Q: What does r²SCAN+rVV10 give for the (001) surface of LiAlS$_{2}$ (P$\bar{4}$m2, No. 115)?
A: The adsorption energy of H2O by the try's functional is -1.10 eV.

Q: What does DD-r²SCANH with spin-orbit coupling give for GaSiTe (R$\bar{3}$m, No. 166)?
A: The excess of the least direct gap over the band gap by DD-r2SCANH is 0.46 eV.

Task: estimate the DFT (r2SCAN) result for the (010) surface of NiCu$_{11}$Ge$_{4}$ (P2$_{1}$/m, No. 11) (spin-restricted).
Answer: work function 4.8 eV

Task: estimate the r²SCAN+U+rVV10 result for CuP2O6 (C2/c).
Answer: calculated least direct gap 2.61 eV

Q: What does hybrid DFT (HSE06) give for In$_{15}$Sn$_{16}$SbO$_{56}$ (R$\bar{3}$m, No. 166)?
A: The calculated band gap with spin-orbit coupling is 1.66 eV.

Task: estimate the DFT (PBEsol) result for the (101) surface of ZrIn$_{26}$ (I4/mmm, No. 139).
Answer: surface energy 0.4 J/m2

Task: estimate the r²SCAN+rVV10 result for Cd4TeS3 (R3m).
Answer: formation energy -0.7 eV/atom

Q: What does DFT (PBEsol) give for Zr$_{8}$Ge$_{8}$Sb$_{2}$AsTe$_{5}$ (Cmm2, No. 35)?
A: The shear modulus is 69 GPa and the Young's modulus is 169 GPa.

Q: What does DFT (r2SCAN) give for the (11$\bar{2}$0) surface of KWO$_{3}$ (P6$_{3}$/mmc, No. 194)?
A: The surface energy is 0.8 J/m2.

Q: What does r²SCAN+U give for the (001) surface of CaCu$_{2}$O$_{4}$ (I4$_{1}$/a, No. 88)?
A: The surface energy is 1.4 J/m2.

Task: estimate the r²SCAN+rVV10 result for the (103) surface of KLi$_{2}$SbTe$_{4}$ (I$\bar{4}$2m, No. 121) (remark: may be polar).
Answer: surface energy 0.3 J/m2

Q: What does r²SCAN+rVV10 give for dhcp La?
A: The volume is 37 Å³/atom.
In the lab, it shows a volume of 37.42 Å³/atom (diffraction).

Task: estimate the DFT (r2SCAN) result for Hf2Co3Al (R-3m) (remark: the magnetic order is undecided).
Answer: magnetic moment 0.0 μB/atom

Q: What does DFT (r2SCAN) give for Rb$_{2}$Ti$_{2}$O$_{5}$ (P4/nmm, No. 129)?
A: The density is 3.89 g/cm³ and the cohesive energy is 5.59 eV/atom.

Task: estimate the DFT (r2SCAN) result for BaPbGaTaO6 (F-43m).
Answer: density 8.94 g/cm³ and cohesive energy 5.81 eV/atom

Q: What does DFT (r2SCAN) give for Cu$_{2}$ZnSiSe$_{4}$ (Pmn2$_{1}$, No. 31)?
A: The bulk modulus is 71 GPa.

Task: estimate the r²SCAN+U ΔSCF, scaled to measurement result for CaHf(CN2)3 (R3c).
Answer: estimated energy of Ce³⁺'s lowest 4f-5d absorption 3.11 eV

Q: What does DFT (r2SCAN) give for Tl$_{3}$TeO$_{3}$F$_{3}$ (R3m, No. 160)?
A: The density is 7.25 g/cm³, the energy above competing phases is 26 meV/atom and the cohesive energy is 3.46 eV/atom.

Q: What does DFT (r2SCAN) give for Ta$_{3}$Nb$_{4}$B$_{4}$C$_{4}$ (Immm, No. 71)?
A: The volume is 11 Å³/atom.

Q: What does hybrid DFT (HSE06) give for GaWO3(OH)3 (P63)?
A: The calculated least direct gap is 5.03 eV.

Task: estimate the r²SCAN+rVV10 result for BaZn$_{3}$O$_{4}$ (I$\bar{4}$2m, No. 121).
Answer: bulk modulus 107 GPa

Q: What does DFT (r2SCAN) give for RuIr8 (I4/mmm)?
A: The magnetic moment is 0.0 μB/atom.

Task: estimate the r²SCAN+rVV10 result for BiNb6O10(AsO4)5 (P-4).
Answer: formation energy -2.1 eV/atom

Task: estimate the r²SCAN+D4 result for Ge$_{16}$IF$_{31}$ (P1, No. 1).
Answer: density 3.73 g/cm³